Relaxed structures from a DFT study of interstitial W in CdS (P63mc)

They can include metastable forms and reference structures, such as a clean host or a free molecule. Learned potentials proposed many of the starting structures, and made any amorphous part.

A periodic cell (Cd24S24W, charge +4, atomic moments summing to 1.7 μB), relaxed in r2SCAN+rVV10 with forces of up to 0.15 eV/Å left:
49
Lattice="8.2872 0 -6.7361 -4.1436 7.1769 -6.7361 4.1436 7.1769 6.7361" pbc="T T T"
W 4.579 6.951 -12.411
Cd 4.252 4.55 -9.855
S 1.917 8.373 -7.574
S 6.213 8.478 -7.59
S 4.218 4.793 -7.421
Cd 2.165 6.054 -6.673
Cd 6.229 6.115 -6.704
Cd 4.042 9.39 -6.74
Cd 8.216 9.726 -6.665
Cd 4.082 2.397 -6.63
Cd -0.097 9.557 -6.619
S 8.286 1.907 -4.574
S -2.158 5.951 -4.353
S 6.619 13.227 -4.366
S 6.202 5.9 -4.202
S 2.173 6.103 -4.174
S 4.189 9.461 -4.243
S 8.189 9.5 -4.169
S 4.087 2.396 -4.095
S 0.041 9.623 -4.1
Cd 4.571 11.808 -3.6
Cd 0.21 4.814 -3.472
Cd 10.291 8.359 -3.406
Cd 6.114 1.185 -3.317
Cd 4.143 4.789 -3.263
Cd 8.292 5.004 -3.292
Cd -1.984 8.438 -3.311
Cd 6.168 8.255 -3.242
Cd 2.111 8.449 -3.242
Cd 2.481 12.973 -1.213
S -0.013 5.025 -0.97
S 4.559 11.771 -1.034
S 8.116 4.618 -0.833
S 10.298 8.392 -0.845
S 4.032 4.744 -0.737
S 6.236 8.245 -0.712
S 1.998 8.535 -0.735
S 0.027 12.326 -0.601
S 1.906 1.012 -0.544
Cd -0.151 2.69 -0.346
Cd 9.965 6.024 -0.106
Cd 2.059 6.118 -0.001
Cd 4.176 9.498 0.038
Cd 6.098 5.878 0.113
S 2.11 5.944 2.551
S 4.086 9.599 2.596
S 6.421 5.91 2.743
Cd 6.146 8.383 3.273
Cd 4.176 4.832 3.365

A periodic cell (Cd24S24W, charge +3, net moment 3 μB), relaxed in HSE06:
49
Lattice="8.2872 0 -6.7361 -4.1436 7.1769 -6.7361 4.1436 7.1769 6.7361" pbc="T T T"
W 4.142 7.157 -12.637
S 4.255 4.673 -7.521
S 1.93 8.286 -7.529
S 6.227 8.503 -7.524
Cd 2.23 5.922 -6.714
Cd 6.153 6.122 -6.713
Cd 4.022 9.419 -6.718
Cd 4.203 2.282 -6.616
Cd -0.099 9.539 -6.615
Cd 8.323 9.645 -6.615
S 8.266 2.085 -4.398
S -2.309 6.137 -4.393
S 6.494 13.265 -4.41
S 6.159 5.916 -4.212
S 2.049 6.036 -4.214
S 4.223 9.52 -4.216
S 4.054 2.375 -4.103
S 8.346 9.472 -4.101
S 0.06 9.64 -4.102
Cd 8.228 4.713 -3.51
Cd -0.016 4.836 -3.504
Cd 4.158 11.891 -3.486
Cd 1.992 1.191 -3.269
Cd 6.088 1.214 -3.276
Cd 4.069 4.785 -3.325
Cd 6.254 8.286 -3.317
Cd 10.406 8.268 -3.275
Cd 2.13 8.405 -3.315
Cd -1.956 8.453 -3.272
Cd 8.309 11.811 -3.267
Cd 0.048 12.024 -3.276
S 8.01 4.571 -0.982
S -0.041 5.087 -0.978
S 4.429 11.8 -0.974
S 4.001 4.715 -0.794
S 6.318 8.261 -0.787
S 2.091 8.487 -0.785
S 1.851 1.081 -0.639
S 10.551 8.201 -0.636
S 0.022 12.185 -0.638
Cd -0.052 2.843 -0.158
Cd 9.961 5.668 -0.146
Cd 2.504 12.945 -0.143
Cd 6.06 5.896 0.027
Cd 2.081 6.111 0.037
Cd 4.262 9.446 0.045
S 2.058 5.895 2.583
S 6.268 5.994 2.578
S 4.099 9.589 2.59

A periodic cell (Cd24S24W, charge +2, net moment 2 μB), relaxed in HSE06 with forces of up to 0.20 eV/Å left:
49
Lattice="8.2872 0 -6.7361 -4.1436 7.1769 -6.7361 4.1436 7.1769 6.7361" pbc="T T T"
W 4.354 7.061 -12.767
Cd 2.049 8.36 -10.061
Cd 4.172 4.675 -9.934
S 1.935 8.286 -7.554
S 4.225 4.667 -7.449
S 6.21 8.558 -7.445
Cd 2.194 5.935 -6.674
Cd 6.116 6.159 -6.701
Cd 3.983 9.46 -6.683
Cd 4.29 2.238 -6.632
Cd -0.109 9.544 -6.643
Cd 8.329 9.711 -6.591
S 8.336 2.084 -4.434
S 6.521 13.234 -4.448
S 6.188 5.926 -4.199
S 2.059 6.045 -4.176
S -2.323 6.184 -4.236
S 4.228 9.559 -4.181
S 4.13 2.365 -4.114
S 8.379 9.513 -4.078
S 0.065 9.637 -4.123
Cd -0.1 4.902 -3.562
Cd 8.254 4.645 -3.535
Cd 4.297 11.986 -3.538
Cd 2.023 1.233 -3.301
Cd 4.098 4.78 -3.334
Cd 6.282 8.307 -3.336
Cd 2.134 8.432 -3.301
Cd 0.053 12.028 -3.311
Cd -1.949 8.488 -3.189
S 7.919 4.579 -1.001
S -0.104 5.149 -1.014
S 4.398 11.851 -0.986
S 3.98 4.741 -0.799
S 6.339 8.292 -0.793
S 2.086 8.517 -0.772
S 1.811 1.271 -0.707
S 10.625 8.167 -0.693
S -0.165 12.158 -0.717
Cd -0.076 2.897 -0.176
Cd 9.899 5.681 -0.198
Cd 2.45 12.976 -0.181
Cd 6.02 5.938 0.044
Cd 2.026 6.117 0.001
Cd 4.277 9.489 0.013
S 2.053 5.905 2.545
S 6.292 6.009 2.587
S 4.126 9.629 2.552
Cd 2.159 8.279 3.447

A periodic cell (Cd24S24W), relaxed in HSE06:
49
Lattice="8.2872 0 -6.7361 -4.1436 7.1769 -6.7361 4.1436 7.1769 6.7361" pbc="T T T"
W 4.167 7.192 -11.171
Cd 4.163 5.08 -9.466
Cd 5.987 8.25 -9.454
Cd 2.334 8.227 -9.45
S 4.125 4.655 -7.043
S 1.967 8.434 -7.026
S 6.321 8.421 -7.023
Cd 4.298 2.172 -6.529
Cd -0.275 9.525 -6.535
Cd 8.394 9.802 -6.526
Cd 2.055 5.982 -6.436
Cd 6.2 5.956 -6.442
Cd 4.153 9.569 -6.436
S 8.305 2.331 -4.715
S -2.126 6.028 -4.731
S 6.302 13.217 -4.727
S 4.434 2.24 -4.016
S -0.276 9.405 -4.018
S 8.298 9.898 -4.012
S 2.06 5.988 -3.933
S 6.221 5.972 -3.937
S 4.159 9.598 -3.933
Cd 8.311 4.61 -3.494
Cd -0.169 4.861 -3.504
Cd 4.323 12.089 -3.51
Cd 4.131 4.636 -3.291
Cd 6.363 8.444 -3.303
Cd 1.954 8.47 -3.303
S 2.067 1.248 -1.144
S 10.298 8.339 -1.138
S 0.052 11.906 -1.149
S 8.266 4.592 -0.951
S -0.165 4.89 -0.96
S 4.319 12.035 -0.965
S 6.301 8.346 -0.752
S 2.042 8.45 -0.751
S 4.078 4.71 -0.741
Cd -0.062 2.41 -0.504
Cd 10.373 5.912 -0.516
Cd 2.115 13.178 -0.523
Cd 4.201 9.617 -0.154
Cd 6.229 5.897 -0.139
Cd 1.986 5.995 -0.143
S 6.284 5.947 2.417
S 2.021 5.956 2.414
S 4.156 9.637 2.404
Cd 4.154 4.709 3.055
Cd 2.02 8.415 3.07
Cd 6.291 8.417 3.066

A periodic cell (Cd24S24W, charge +6), relaxed in HSE06 with forces of up to 0.16 eV/Å left:
49
Lattice="8.2872 0 -6.7361 -4.1436 7.1769 -6.7361 4.1436 7.1769 6.7361" pbc="T T T"
W 4.778 6.876 -12.297
Cd 1.83 8.288 -10.004
S 1.945 8.313 -7.564
S 4.158 4.874 -7.455
S 6.223 8.458 -7.508
Cd 7.986 2.625 -6.865
Cd 4.102 2.484 -6.713
Cd 6.192 6.09 -6.669
Cd 4.033 9.371 -6.719
Cd 0.025 9.581 -6.684
Cd 2.068 6.002 -6.608
Cd 8.241 9.57 -6.534
S 6.636 13.325 -4.492
S 8.311 1.678 -4.417
S -2.031 5.963 -4.295
S 4.15 2.473 -4.175
S 6.178 5.942 -4.166
S 4.242 9.426 -4.241
S 0.117 9.556 -4.188
S 2.118 6.082 -4.13
S 8.232 9.538 -4.075
Cd 4.549 11.765 -3.644
Cd 4.12 4.829 -3.257
Cd 8.256 5.07 -3.275
Cd 0.434 4.621 -3.178
Cd 6.222 8.266 -3.193
Cd 2.181 8.433 -3.232
Cd -1.875 8.628 -3.165
Cd 8.165 11.773 -3.11
Cd 2.3 12.93 -1.417
S 4.46 11.879 -1.118
S 10.249 8.415 -0.866
S 8.151 4.595 -0.841
S -0.01 4.921 -0.766
S 1.994 8.521 -0.751
S 3.995 4.761 -0.717
S 6.206 8.32 -0.652
S 1.83 0.922 -0.337
Cd 9.989 6.049 -0.261
S 0.057 12.311 -0.268
Cd 6.13 5.891 -0.117
Cd 4.114 9.623 -0.06
Cd 2.038 6.16 0.063
S 4.078 9.639 2.502
S 2.08 6.007 2.604
S 6.41 5.934 2.721
Cd 6.185 8.422 2.669
Cd 4.179 4.804 2.808
Cd 2.07 8.421 3.358

A periodic cell (Cd24S24W, charge +5, net moment 1 μB), relaxed in HSE06 with forces of up to 0.15 eV/Å left:
49
Lattice="8.2872 0 -6.7361 -4.1436 7.1769 -6.7361 4.1436 7.1769 6.7361" pbc="T T T"
W 4.697 6.827 -12.133
Cd 6.342 8.634 -9.879
S 1.891 8.372 -7.53
S 6.221 8.481 -7.467
S 4.154 4.861 -7.433
Cd 8.078 2.613 -6.907
Cd 4.097 2.456 -6.703
Cd 6.201 6.096 -6.671
Cd 4.011 9.397 -6.709
Cd 2.066 6.039 -6.645
Cd -0.16 9.518 -6.649
Cd 8.239 9.717 -6.577
S 6.638 13.333 -4.454
S 8.304 1.841 -4.415
S 4.142 2.444 -4.166
S 6.207 5.89 -4.163
S -2.064 5.954 -4.154
S 2.137 6.08 -4.154
S 4.238 9.416 -4.224
S 8.23 9.518 -4.101
S 0.082 9.55 -4.145
Cd 4.546 11.767 -3.644
Cd 10.347 8.406 -3.37
Cd 6.076 1.207 -3.251
Cd 4.122 4.802 -3.26
Cd 8.291 4.913 -3.344
Cd 0.42 4.635 -3.223
Cd 6.235 8.229 -3.221
Cd 2.156 8.426 -3.224
Cd 8.177 11.73 -3.088
Cd 2.327 13.056 -1.459
S 4.444 11.899 -1.122
S 8.201 4.612 -0.862
S 10.265 8.43 -0.856
S -0.012 4.939 -0.808
S 4.002 4.729 -0.721
S 6.195 8.312 -0.681
S 1.971 8.522 -0.74
S 0.131 12.326 -0.358
S 1.774 0.893 -0.309
Cd 10.108 6.022 -0.326
Cd 6.146 5.87 -0.133
Cd 4.104 9.624 -0.088
Cd 2.052 6.145 0.046
S 4.077 9.625 2.487
S 6.434 5.912 2.62
S 2.093 5.989 2.597
Cd 6.175 8.395 2.688
Cd 4.202 4.798 2.893

A periodic cell (Cd24S24W, charge +1, net moment 1 μB), relaxed in HSE06:
49
Lattice="8.2872 0 -6.7361 -4.1436 7.1769 -6.7361 4.1436 7.1769 6.7361" pbc="T T T"
Cd 2.044 8.339 -10.069
Cd 6.25 8.314 -10.026
S 4.021 4.767 -7.589
S 2.109 8.311 -7.525
S 6.368 8.213 -7.443
Cd 6.132 5.766 -6.707
Cd 1.96 5.923 -6.701
Cd -1.982 6.138 -6.704
Cd 4.201 9.445 -6.672
Cd 0.108 9.576 -6.657
Cd 8.297 2.293 -6.649
W 8.31 8.344 -6.059
S 4.128 2.363 -4.174
S -2.102 5.938 -4.191
S 2.018 5.948 -4.167
S 6.185 5.897 -4.175
S 4.099 9.51 -4.151
S 6.161 13.113 -4.171
S 8.307 2.298 -4.117
S -0.036 9.638 -4.114
S 8.256 9.433 -4.013
Cd -0.037 4.72 -3.361
Cd 4.088 4.735 -3.35
Cd 8.264 4.699 -3.355
Cd 2 8.348 -3.358
Cd 8.243 11.951 -3.381
Cd 2.082 1.167 -3.317
Cd 6.093 8.252 -3.289
Cd 4.101 11.902 -3.321
Cd 10.436 8.32 -3.176
S -0.056 12.895 -1.201
S 2.161 1.321 -0.792
S -0.061 4.651 -0.834
S 8.328 4.663 -0.823
S 4.205 4.75 -0.818
S 1.91 8.215 -0.791
S 6.1 8.333 -0.784
S 4.041 11.856 -0.786
S 10.247 8.491 -0.706
Cd -0.004 10.675 -0.42
Cd 2.06 5.767 -0.104
Cd 6.29 5.94 -0.028
Cd 8.12 9.599 0.044
Cd 10.177 6.107 0.063
Cd 4.004 9.452 0.076
S 1.891 6.06 2.427
S 6.268 5.993 2.49
S 4.127 9.499 2.586
Cd 4.072 4.943 3.085

A periodic cell (Cd24S24W, charge +1, net moment 3 μB), relaxed in HSE06 with forces of up to 0.16 eV/Å left:
49
Lattice="8.2872 0 -6.7361 -4.1436 7.1769 -6.7361 4.1436 7.1769 6.7361" pbc="T T T"
Cd 4.11 4.797 -10.095
Cd 2.041 8.331 -10.056
S 4.032 4.782 -7.57
S 6.395 8.188 -7.468
S 2.137 8.316 -7.516
Cd 6.162 5.762 -6.696
Cd 1.964 5.923 -6.706
Cd -1.955 6.163 -6.737
Cd 4.263 9.437 -6.69
Cd 0.137 9.595 -6.672
Cd 8.298 2.268 -6.637
W 8.298 8.536 -6.039
S 4.126 2.344 -4.175
S -2.094 5.919 -4.221
S 2.009 5.909 -4.169
S 6.19 5.863 -4.162
S 4.101 9.483 -4.161
S 6.169 13.106 -4.171
S 8.318 2.272 -4.102
S -0.021 9.617 -4.127
S 8.231 9.443 -3.891
Cd -0.05 4.679 -3.368
Cd 2.001 8.307 -3.391
Cd 4.087 4.71 -3.34
Cd 8.273 4.676 -3.342
Cd 6.068 8.206 -3.269
Cd -2.012 8.287 -3.314
Cd 4.117 11.873 -3.328
Cd 10.425 8.257 -3.177
S -0.055 13.051 -1.259
S 2.185 1.35 -0.801
S -0.068 4.615 -0.842
S 8.341 4.663 -0.81
S 4.188 4.774 -0.811
S 1.862 8.213 -0.814
S 6.062 8.328 -0.765
S 4.047 11.85 -0.795
S 10.222 8.52 -0.703
Cd -0.017 10.87 -0.376
Cd 2.015 5.782 -0.105
Cd 6.288 5.932 -0.025
Cd 8.083 9.606 0.037
Cd 10.167 6.142 0.067
Cd 3.94 9.442 0.056
S 1.913 6 2.434
S 6.289 5.974 2.492
S 4.098 9.462 2.57
Cd 4.099 4.914 3.075
Cd 6.214 8.336 3.407

A periodic cell (Cd24S24W, charge +5, net moment 1 μB), relaxed in DD-RSH-CAM with forces of up to 0.19 eV/Å left:
49
Lattice="8.2872 0 -6.7361 -4.1436 7.1769 -6.7361 4.1436 7.1769 6.7361" pbc="T T T"
W 4.697 6.83 -12.143
Cd 6.348 8.629 -9.876
S 1.885 8.369 -7.534
S 6.22 8.487 -7.462
S 4.159 4.864 -7.429
Cd 8.079 2.624 -6.914
Cd 4.1 2.457 -6.701
Cd 6.2 6.103 -6.661
Cd 4.005 9.393 -6.704
Cd -0.167 9.515 -6.652
Cd 2.067 6.038 -6.642
Cd 8.236 9.728 -6.573
S 6.646 13.333 -4.47
S 8.309 1.841 -4.424
S 4.141 2.443 -4.162
S 6.209 5.885 -4.153
S -2.066 5.957 -4.17
S 4.243 9.414 -4.218
S 2.139 6.083 -4.15
S 8.225 9.518 -4.095
S 0.084 9.55 -4.147
Cd 4.554 11.771 -3.66
Cd 8.29 4.875 -3.356
Cd 10.343 8.404 -3.367
Cd 6.08 1.204 -3.257
Cd 4.122 4.801 -3.254
Cd 0.409 4.645 -3.228
Cd 6.235 8.224 -3.209
Cd 2.158 8.43 -3.221
Cd 8.179 11.732 -3.084
Cd 2.34 13.054 -1.464
S 4.458 11.895 -1.134
S 8.196 4.602 -0.868
S 10.269 8.429 -0.85
S -0.016 4.953 -0.81
S 3.996 4.73 -0.711
S 6.196 8.307 -0.665
S 1.968 8.53 -0.735
S 0.135 12.336 -0.369
S 1.766 0.893 -0.318
Cd 10.104 6.016 -0.339
Cd 6.147 5.861 -0.123
Cd 4.105 9.628 -0.085
Cd 2.049 6.152 0.053
S 4.069 9.63 2.489
S 6.438 5.91 2.622
S 2.087 5.984 2.607
Cd 6.171 8.396 2.679
Cd 4.201 4.799 2.901

A periodic cell (Cd24S24W, charge +4, net moment 2 μB), relaxed in DD-RSH-CAM with forces of up to 0.13 eV/Å left:
49
Lattice="8.2872 0 -6.7361 -4.1436 7.1769 -6.7361 4.1436 7.1769 6.7361" pbc="T T T"
W 4.152 7.139 -12.635
S 1.917 8.268 -7.552
S 4.296 4.673 -7.518
S 6.234 8.547 -7.535
Cd 8.162 2.895 -6.895
Cd 2.265 5.915 -6.733
Cd 6.166 6.169 -6.719
Cd 4.006 9.402 -6.723
Cd 4.191 2.289 -6.61
Cd -0.084 9.543 -6.608
Cd 8.341 9.639 -6.608
S 6.573 13.311 -4.489
S 8.292 2.06 -4.446
S -2.334 6.16 -4.424
S 6.155 5.917 -4.225
S 2.053 6.034 -4.239
S 4.224 9.481 -4.227
S 4.043 2.373 -4.099
S 8.339 9.481 -4.103
S 0.085 9.656 -4.099
Cd 8.21 4.734 -3.5
Cd 0.063 4.786 -3.477
Cd 4 11.791 -3.438
Cd 1.984 1.189 -3.255
Cd 6.093 1.259 -3.286
Cd 4.073 4.793 -3.332
Cd 6.261 8.276 -3.307
Cd 10.391 8.274 -3.277
Cd 2.131 8.379 -3.306
Cd -1.918 8.46 -3.272
Cd 8.333 11.801 -3.25
S 7.971 4.544 -0.989
S -0.035 5.125 -0.986
S 4.47 11.771 -0.98
S 3.974 4.703 -0.801
S 6.336 8.242 -0.784
S 2.102 8.499 -0.782
S 1.789 1.052 -0.586
S 10.572 8.194 -0.624
S 0.045 12.269 -0.592
Cd 9.892 5.695 -0.172
Cd 2.587 12.918 -0.09
Cd 6.032 5.882 0.019
Cd 2.086 6.124 0.05
Cd 4.284 9.421 0.051
S 2.037 5.901 2.596
S 6.242 6.005 2.58
S 4.095 9.571 2.596
Cd 4.165 4.864 3.44

A periodic cell (Cd24S24W, charge +3, net moment 3 μB), relaxed in DD-RSH-CAM with forces of up to 0.11 eV/Å left:
49
Lattice="8.2872 0 -6.7361 -4.1436 7.1769 -6.7361 4.1436 7.1769 6.7361" pbc="T T T"
W 4.141 7.157 -12.623
S 4.261 4.67 -7.521
S 1.924 8.283 -7.529
S 6.227 8.509 -7.525
Cd 2.233 5.919 -6.714
Cd 6.154 6.126 -6.713
Cd 4.018 9.417 -6.718
Cd 4.208 2.279 -6.616
Cd -0.106 9.535 -6.615
Cd 8.323 9.651 -6.615
S 8.267 2.091 -4.407
S -2.305 6.133 -4.401
S 6.486 13.262 -4.417
S 6.159 5.914 -4.211
S 2.047 6.036 -4.213
S 4.225 9.522 -4.215
S 4.054 2.373 -4.102
S 8.348 9.473 -4.1
S 0.06 9.642 -4.101
Cd 8.227 4.707 -3.512
Cd -0.022 4.839 -3.506
Cd 4.167 11.896 -3.49
Cd 1.991 1.191 -3.263
Cd 6.091 1.213 -3.279
Cd 4.068 4.785 -3.325
Cd 6.255 8.286 -3.317
Cd 10.406 8.267 -3.269
Cd 2.131 8.406 -3.315
Cd -1.959 8.451 -3.276
Cd 8.308 11.815 -3.27
Cd 0.05 12.026 -3.27
S 7.999 4.564 -0.986
S -0.041 5.099 -0.982
S 4.44 11.794 -0.979
S 3.996 4.713 -0.792
S 6.322 8.259 -0.786
S 2.092 8.492 -0.784
S 1.841 1.075 -0.63
S 10.56 8.196 -0.629
S 0.023 12.195 -0.631
Cd -0.052 2.85 -0.166
Cd 9.956 5.665 -0.154
Cd 2.511 12.942 -0.151
Cd 6.058 5.893 0.029
Cd 2.08 6.114 0.039
Cd 4.266 9.445 0.047
S 2.058 5.894 2.587
S 6.27 5.995 2.582
S 4.097 9.589 2.594

A periodic cell (Cd24S24W, charge +2, net moment 2 μB), relaxed in DD-RSH-CAM:
49
Lattice="8.2872 0 -6.7361 -4.1436 7.1769 -6.7361 4.1436 7.1769 6.7361" pbc="T T T"
W 4.31 7.079 -12.729
Cd 2.051 8.361 -10.07
Cd 4.175 4.675 -9.949
S 1.938 8.298 -7.558
S 4.221 4.666 -7.459
S 6.212 8.549 -7.465
Cd 2.197 5.944 -6.678
Cd 6.117 6.155 -6.703
Cd 3.992 9.464 -6.685
Cd 4.285 2.245 -6.632
Cd -0.111 9.541 -6.649
Cd 8.32 9.702 -6.596
S 8.328 2.109 -4.437
S 6.503 13.226 -4.44
S -2.304 6.163 -4.256
S 6.185 5.924 -4.199
S 2.06 6.046 -4.177
S 4.229 9.558 -4.18
S 4.129 2.365 -4.114
S 8.369 9.509 -4.081
S 0.06 9.627 -4.126
Cd -0.09 4.9 -3.553
Cd 8.248 4.65 -3.528
Cd 4.29 11.98 -3.529
Cd 2.024 1.229 -3.302
Cd 4.095 4.778 -3.332
Cd 6.276 8.303 -3.33
Cd 2.132 8.431 -3.301
Cd 0.05 12.017 -3.312
Cd -1.962 8.476 -3.216
S 7.936 4.588 -0.992
S -0.095 5.154 -1.008
S 4.39 11.861 -0.976
S 3.994 4.741 -0.797
S 6.332 8.303 -0.788
S 2.081 8.513 -0.771
S 1.82 1.242 -0.707
S 10.624 8.179 -0.691
S -0.132 12.156 -0.714
Cd -0.06 2.885 -0.192
Cd 9.928 5.695 -0.201
Cd 2.431 12.991 -0.18
Cd 6.033 5.941 0.045
Cd 2.037 6.116 0.008
Cd 4.268 9.497 0.018
S 2.055 5.905 2.556
S 6.288 6.007 2.594
S 4.123 9.625 2.56
Cd 2.152 8.282 3.445

A periodic cell (Cd24S24W, charge +1, net moment 3 μB), relaxed in DD-RSH-CAM with forces of up to 0.27 eV/Å left:
49
Lattice="8.2872 0 -6.7361 -4.1436 7.1769 -6.7361 4.1436 7.1769 6.7361" pbc="T T T"
Cd 4.116 4.803 -10.09
Cd 2.033 8.324 -10.064
S 4.024 4.799 -7.571
S 6.387 8.191 -7.477
S 2.126 8.326 -7.521
Cd 8.291 2.265 -6.652
Cd 6.161 5.759 -6.694
Cd 1.955 5.937 -6.698
Cd -1.944 6.181 -6.74
Cd 4.251 9.436 -6.689
Cd 0.137 9.617 -6.665
W 8.283 8.515 -6.035
S 4.118 2.342 -4.179
S -2.086 5.913 -4.226
S 2.01 5.904 -4.164
S 6.194 5.855 -4.162
S 4.103 9.471 -4.159
S 6.175 13.101 -4.185
S 8.314 2.253 -4.114
S -0.014 9.612 -4.119
S 8.235 9.446 -3.898
Cd -0.048 4.667 -3.364
Cd 2.005 8.299 -3.379
Cd 4.088 4.704 -3.335
Cd 8.273 4.653 -3.347
Cd 6.077 8.197 -3.27
Cd -2.013 8.281 -3.32
Cd 4.132 11.865 -3.334
Cd 10.422 8.238 -3.184
S -0.048 13.074 -1.26
S 2.19 1.365 -0.8
S -0.067 4.623 -0.84
S 8.34 4.662 -0.814
S 4.189 4.79 -0.808
S 1.848 8.222 -0.808
S 6.065 8.335 -0.767
S 4.047 11.853 -0.797
S 10.213 8.531 -0.715
Cd -0.021 10.893 -0.372
Cd 2.013 5.785 -0.087
Cd 6.292 5.942 -0.024
Cd 8.079 9.623 0.035
Cd 10.159 6.158 0.052
Cd 3.945 9.444 0.059
S 1.922 5.976 2.447
S 6.3 5.965 2.493
S 4.099 9.451 2.573
Cd 4.113 4.904 3.092
Cd 6.212 8.322 3.413

A periodic cell (Cd24S24W), relaxed in DD-RSH-CAM:
49
Lattice="8.2872 0 -6.7361 -4.1436 7.1769 -6.7361 4.1436 7.1769 6.7361" pbc="T T T"
W 4.166 7.192 -11.183
Cd 4.163 5.066 -9.485
Cd 2.319 8.236 -9.472
Cd 5.995 8.254 -9.471
S 4.129 4.662 -7.053
S 1.972 8.429 -7.038
S 6.315 8.421 -7.032
Cd 4.305 2.181 -6.536
Cd -0.271 9.515 -6.54
Cd 8.384 9.805 -6.532
Cd 2.06 5.983 -6.431
Cd 6.198 5.961 -6.434
Cd 4.151 9.566 -6.429
S 8.303 2.33 -4.708
S -2.125 6.028 -4.723
S 6.302 13.213 -4.718
S 4.432 2.242 -4.019
S -0.274 9.404 -4.02
S 8.297 9.895 -4.014
S 2.061 5.987 -3.926
S 6.221 5.972 -3.929
S 4.158 9.596 -3.925
Cd 8.312 4.608 -3.49
Cd -0.17 4.861 -3.5
Cd 4.321 12.089 -3.505
Cd 4.133 4.636 -3.284
Cd 6.362 8.445 -3.295
Cd 1.954 8.468 -3.295
S 0.051 11.91 -1.151
S 2.065 1.247 -1.146
S 10.302 8.339 -1.141
S -0.169 4.892 -0.956
S 4.323 12.039 -0.959
S 8.268 4.588 -0.947
S 4.076 4.706 -0.732
S 6.306 8.346 -0.744
S 2.041 8.454 -0.742
Cd -0.06 2.413 -0.499
Cd 10.371 5.913 -0.508
Cd 2.116 13.177 -0.518
Cd 4.203 9.62 -0.157
Cd 6.231 5.895 -0.143
Cd 1.984 5.996 -0.147
S 6.285 5.941 2.415
S 2.016 5.957 2.412
S 4.16 9.641 2.403
Cd 4.149 4.712 3.053
Cd 2.025 8.416 3.067
Cd 6.289 8.41 3.063

A periodic cell (Cd24S24W, charge +6), relaxed in DD-RSH-CAM with forces of up to 0.17 eV/Å left:
49
Lattice="8.2872 0 -6.7361 -4.1436 7.1769 -6.7361 4.1436 7.1769 6.7361" pbc="T T T"
W 4.774 6.877 -12.299
Cd 1.833 8.29 -10.009
S 1.937 8.308 -7.567
S 6.223 8.465 -7.505
S 4.164 4.878 -7.45
Cd 7.987 2.638 -6.871
Cd 4.106 2.486 -6.713
Cd 6.193 6.099 -6.658
Cd 4.027 9.364 -6.715
Cd 0.012 9.575 -6.689
Cd 2.07 6 -6.603
Cd 8.237 9.587 -6.532
S 6.648 13.328 -4.506
S 8.314 1.677 -4.424
S -2.036 5.966 -4.309
S 4.148 2.477 -4.172
S 6.179 5.938 -4.155
S 4.249 9.425 -4.237
S 0.119 9.554 -4.191
S 2.119 6.087 -4.125
S 8.226 9.536 -4.069
Cd 4.559 11.771 -3.662
Cd 10.351 8.419 -3.375
Cd 8.253 5.027 -3.29
Cd 0.423 4.632 -3.183
Cd 4.119 4.831 -3.247
Cd 6.222 8.261 -3.179
Cd 2.183 8.439 -3.229
Cd -1.869 8.62 -3.163
Cd 8.17 11.772 -3.106
Cd 2.313 12.925 -1.427
S 4.475 11.875 -1.131
S 10.255 8.413 -0.86
S 8.146 4.581 -0.847
S -0.013 4.937 -0.767
S 3.988 4.762 -0.705
S 1.991 8.533 -0.746
S 6.208 8.313 -0.634
S 1.819 0.916 -0.337
Cd 9.985 6.042 -0.275
S 0.062 12.323 -0.275
Cd 6.132 5.881 -0.105
Cd 4.116 9.627 -0.058
Cd 2.035 6.17 0.071
S 4.07 9.643 2.505
S 2.074 6.001 2.615
S 6.419 5.932 2.712
Cd 6.181 8.424 2.653
Cd 4.179 4.804 2.805

A periodic cell (Cd24S24W, charge +1, net moment 1 μB), relaxed in DD-RSH-CAM with forces of up to 0.11 eV/Å left:
49
Lattice="8.2872 0 -6.7361 -4.1436 7.1769 -6.7361 4.1436 7.1769 6.7361" pbc="T T T"
Cd 2.044 8.339 -10.07
Cd 6.251 8.311 -10.026
S 4.016 4.768 -7.589
S 2.113 8.312 -7.524
S 6.378 8.217 -7.447
Cd 6.128 5.768 -6.711
Cd 1.957 5.923 -6.702
Cd -1.983 6.142 -6.707
Cd 4.209 9.441 -6.673
Cd 0.111 9.576 -6.653
Cd 8.297 2.293 -6.648
W 8.31 8.331 -6.047
S 4.128 2.363 -4.172
S -2.102 5.936 -4.193
S 2.017 5.947 -4.167
S 6.186 5.9 -4.177
S 4.098 9.51 -4.151
S 6.162 13.112 -4.171
S 8.31 2.297 -4.114
S -0.036 9.64 -4.108
S 8.256 9.438 -4.008
Cd -0.038 4.718 -3.359
Cd 4.09 4.736 -3.35
Cd 8.264 4.701 -3.357
Cd 2 8.346 -3.359
Cd 8.243 11.951 -3.379
Cd 2.081 1.167 -3.317
Cd 6.093 8.254 -3.285
Cd 4.102 11.901 -3.32
Cd 10.434 8.319 -3.172
S -0.057 12.898 -1.205
S 2.164 1.325 -0.791
S -0.062 4.652 -0.832
S 4.211 4.748 -0.817
S 8.332 4.659 -0.824
S 1.897 8.219 -0.796
S 6.096 8.334 -0.78
S 4.037 11.852 -0.784
S 10.245 8.495 -0.702
Cd -0.003 10.67 -0.424
Cd 2.063 5.768 -0.11
Cd 6.294 5.939 -0.029
Cd 8.117 9.601 0.045
Cd 10.177 6.11 0.062
Cd 3.995 9.447 0.074
S 1.891 6.062 2.421
S 6.271 5.992 2.489
S 4.126 9.498 2.585
Cd 4.071 4.949 3.079
